With r²SCAN, we obtain for BaTiV2O8 in P-3m1 a V/N of 15.6 Å³ per atom.
Calculations on W2Mo4AlGa in P-1 (P-1 order) with r²SCAN yield a volumetric mass density of 11.60 g/cc, a ⟨dNN⟩ of 2.544 Å, a cell length a of 6.976 Å, a unit-cell edge length b of 7.018 Å and a c lattice constant of 8.575 Å.
Calculations on HfCu2SSe2 in C2/m (ε_[010] = -1.2%, uniaxial) with GGA-PBEsol yield a V/N of 19.4 Å³ per atom.
Calculations on ZrMo2 in Fd-3m (on the lattice of ZrCo2) with LDA yield an electronic density of states near the Fermi level (within about 0.2 eV) of 0.678 states/eV per atom.
As measured, MoMgO4 (C2/m) has a band gap of 4.97 eV (single crystal, optical absorption edge). Calculations on wolframite-type MoMgO4 with MN12-SX yield a computed Eg (direct) of 4.231 eV.
Calculations on InBrI2 in P-1 (under 4 GPa pressure) with GW (G₀W₀@HSE06) yield a computed Eg (direct) of 2.670 eV.
With WC, we obtain for GaNb4C3 in P63/mmc (+1.6% (0001) biaxial strain) an electronic density of states near the Fermi level (within about 0.4 eV) of 0.314 states/eV per atom.
Calculations on ordered KZr0.5Ti0.5O3 in Cm (ε_[100] = +1.6%, uniaxial) with HSE06 yield a V/N of 13.5 Å³ per atom.
Calculations on CoV11 in Immm with MEAM (force field) yield a V/N of 13.5 Å³ per atom.
Calculations on Pd4Ni2Ge3 in Amm2 (-1% (001) biaxial strain) with r²SCAN yield an electronic density of states near the Fermi level (within about 0.2 eV) of 0.298 states/eV per atom.
Calculations on BiPt4Ag4 in I4/mmm with r²SCAN yield an electronic density of states near the Fermi level (within about 0.2 eV) of 0.481 states/eV per atom.
Calculations on BaMoS4 in I41/a (+1.6% biaxial strain in the (001) plane) with r²SCAN yield a computed energy gap of 1.33 eV.